Simulation summary

Calculations on CoNi [Pm-3m] with DFT-LDA yield a density of states N(E) averaged over approximately E_F ± 0.2 eV of 1.902 states/eV per atom, an average Fermi velocity of 1.944 10⁵ m/s, a spin polarisation of the electronic states near the Fermi level of -83.32 % and a maximum site-projected spin moment of 1.649 μB. In experiments on CoNi (alloy, Fm-3m), the ordered moment is 1.8 μB (for Co, neutron diffuse scattering).
With HISS, we obtain for Ni4GaSn2Sb [I4/mmm] (remark: doubtful: the k-mesh, or the interpolation on it, may be too coarse) a density of states N(E) averaged over approximately E_F ± 0.2 eV of 0.453 states/eV per atom.
Calculations on Au4Cu4Ge [I4/mmm] with DFT (PBEsol) yield a density of states N(E) averaged over approximately E_F ± 0.2 eV of 0.311 states/eV per atom.
With r2SCAN-L, we obtain for CsTlTaCl6 [P3m1] (+1.5% biaxial strain in the (0001) plane) a density of states N(E) averaged over approximately E_F ± 0.2 eV of 1.172 states/eV per atom, an energy difference ΔE with respect to the unstrained lattice of 0.768 meV atom⁻¹ and a mean in-plane normal stress in the tension-positive convention of 0.596 GPa.
Calculations on CrPd3 [I4/mmm] with DFT (r2SCAN) yield a density of states N(E) averaged over approximately E_F ± 0.2 eV of 1.244 states/eV per atom, a spin polarisation of the electronic states near the Fermi level of 67.60 % and a maximum site-projected spin moment of 3.520 μB.
Calculations on Co5Pd4 [I4/mmm] with WC yield a density of states N(E) averaged over approximately E_F ± 0.2 eV of 0.947 states/eV per atom, a spin polarisation of the electronic states near the Fermi level of -70.81 % and a maximum site-projected spin moment of 1.914 μB.
With DFT-LDA, we obtain for IrAg7 [Fm-3m] (at 9 GPa) a density of states N(E) averaged over approximately E_F ± 0.2 eV of 0.402 states/eV per atom.
With PBEsol+SOC, we obtain for ScTi2Cr3 [P4/mmm] (remark: not the ground state) a density of states N(E) averaged over approximately E_F ± 0.2 eV of 1.442 states/eV per atom, a maximum site-projected spin moment of 1.909 μB and a magnitude of the largest atomic orbital magnetic moment of 0.017 μB.
With DFT (r2SCAN), we obtain for AuIn [Pnma] a density of states N(E) averaged over approximately E_F ± 0.2 eV of 0.267 states/eV per atom.
Calculations on Sc2PtCu2 [I4/mmm] (-1.6% uniaxial strain along [110]) with DFT (PBEsol) yield a density of states N(E) averaged over approximately E_F ± 0.2 eV of 0.384 states/eV per atom, an energy difference ΔE with respect to the unstrained lattice of 2.391 meV atom⁻¹ and a longitudinal stress in uniaxial tension (+) or compression (−) of -3.053 GPa.
Calculations on ScTiAg4 [P4/mmm] with DFT (PBEsol) yield a density of states N(E) averaged over approximately E_F ± 0.2 eV of 0.453 states/eV per atom, a spin polarisation of the electronic states near the Fermi level of 15.76 % and a maximum site-projected spin moment of 0.367 μB.
Calculations on LaRh2O6 [P-31m] (+2.4% biaxial strain in the (10-10) plane) with MS0 yield a density of states N(E) averaged over approximately E_F ± 0.2 eV of 0.308 states/eV per atom, a spin polarisation of the electronic states near the Fermi level of -90.06 % and a maximum site-projected spin moment of 0.768 μB.
With DFT (PBEsol), we obtain for TiCuB [P-3m1] (remark: doubtful: the average over energy may be far from the value at the Fermi level itself, and can even change the other way) a density of states N(E) averaged over approximately E_F ± 0.2 eV of 0.474 states/eV per atom.
With optB88-vdW, we obtain for ZrMoSnS6 [Cm] (remark: doubtful) a density of states N(E) averaged over approximately E_F ± 0.2 eV of 0.409 states/eV per atom.
Calculations on Zr3MoRu2Si3 [Amm2] (-1% uniaxial strain along [001]) with optB88-vdW (remark: doubtful: the average over energy may be far from the value at the Fermi level itself, and can even change the other way) yield a density of states N(E) averaged over approximately E_F ± 0.2 eV of 0.366 states/eV per atom.
With optB88-vdW, we obtain for CaRuCuSi2 [I-4m2] (-1.5% biaxial strain in the (001) plane) a density of states N(E) averaged over approximately E_F ± 0.2 eV of 0.546 states/eV per atom.
With LAK, we obtain for bismuth(III) selenide [R-3m] (at 2 GPa) a density of states N(E) averaged over approximately E_F ± 0.2 eV of 0.136 states/eV per atom.
With optB88-vdW, we obtain for HfMoVTe6 [P3m1] a density of states N(E) averaged over approximately E_F ± 0.2 eV of 0.574 states/eV per atom, a spin polarisation of the electronic states near the Fermi level of 42.84 % and a maximum site-projected spin moment of 1.573 μB.
With hybrid DFT (HSE06), we obtain for BaRh3Ge2 [P6/mmm] (remark: doubtful) a density of states N(E) averaged over approximately E_F ± 0.2 eV of 0.229 states/eV per atom.
With r2SCAN+D3(BJ)-ATM+SOC, we obtain for Hf5C4O [R-3m] a density of states N(E) averaged over approximately E_F ± 0.2 eV of 0.264 states/eV per atom.
With DFT-LDA, we obtain for MoCu5 [Cmmm] a density of states N(E) averaged over approximately E_F ± 0.2 eV of 0.527 states/eV per atom.
Calculations on HfSn2Te6 [C2/m] (-1% uniaxial strain along [001]) with HSE06+D3(BJ) (remark: doubtful) yield a density of states N(E) averaged over approximately E_F ± 0.2 eV of 0.290 states/eV per atom.
Calculations on MnIr2Al3 [P4/mmm] (-3.6% biaxial strain in the (110) plane) with optB86b-vdW yield a density of states N(E) averaged over approximately E_F ± 0.2 eV of 0.432 states/eV per atom, a spin polarisation of the electronic states near the Fermi level of -67.32 % and a maximum site-projected spin moment of 1.387 μB.
Calculations on YCuGe [P-6m2] with DFT (r2SCAN) (remark: doubtful: it relaxed to a cell whose proportions differ from the given one's by over 8%) yield a density of states N(E) averaged over approximately E_F ± 0.2 eV of 0.560 states/eV per atom and an average Fermi velocity of 4.315 10⁵ m/s.
Calculations on TaCoNi2 [Amm2] (+3% biaxial strain in the (001) plane) with TM yield a density of states N(E) averaged over approximately E_F ± 0.2 eV of 0.471 states/eV per atom, an energy difference ΔE with respect to the unstrained lattice of 28.41 meV atom⁻¹ and a mean in-plane normal stress in the tension-positive convention of 12.36 GPa.
Calculations on Co3Pd [P-6m2] with DFT (PBEsol) yield a density of states N(E) averaged over approximately E_F ± 0.2 eV of 0.991 states/eV per atom, an average Fermi velocity of 3.013 10⁵ m/s, a spin polarisation of the electronic states near the Fermi level of -67.13 %, a maximum site-projected spin moment of 1.741 μB, a spin-orbit-induced magnetic anisotropy energy (positive for an easy axis) of 0.099 meV atom⁻¹ and a uniaxial magnetocrystalline anisotropy constant K_u (positive for easy axis) of 1.362 MJ/m³.
With DFT (PBEsol), we obtain for D019 Fe3Ga (spins parallel) a density of states N(E) averaged over approximately E_F ± 0.2 eV of 0.751 states/eV per atom, a spin polarisation of the electronic states near the Fermi level of 10.89 % and a maximum site-projected spin moment of 2.150 μB. When Fe3Ga (Fm-3m) is measured, the ordered moment is 2.18 μB (for Fe, 298 K, site D).
Calculations on Fe3Co3Cu4 [P3m1] (on the lattice of Fe3Co3Pd4) with DFT (PBEsol) yield a density of states N(E) averaged over approximately E_F ± 0.2 eV of 0.927 states/eV per atom, a spin polarisation of the electronic states near the Fermi level of -60.70 % and a maximum site-projected spin moment of 2.704 μB.
Calculations on Bi3Se4 [R-3m] (-1% biaxial strain in the (0001) plane) with mBEEF yield a density of states N(E) averaged over approximately E_F ± 0.2 eV of 0.411 states/eV per atom.
With OFR2, we obtain for ScCuAlSn [Pmmm] a density of states N(E) averaged over approximately E_F ± 0.2 eV of 0.316 states/eV per atom and an average Fermi velocity of 7.442 10⁵ m/s.
Calculations on HfTiNbSn [P4mm] (+0.8% biaxial strain in the (001) plane) with DFT (PBEsol) yield a density of states N(E) averaged over approximately E_F ± 0.2 eV of 0.716 states/eV per atom, an average Fermi velocity of 3.592 10⁵ m/s, an energy difference ΔE with respect to the unstrained lattice of 1.328 meV atom⁻¹ and a mean in-plane normal stress in the tension-positive convention of 1.557 GPa.
Calculations on La4SbP2Te [P2/m] with MS0 yield a density of states N(E) averaged over approximately E_F ± 0.2 eV of 0.309 states/eV per atom.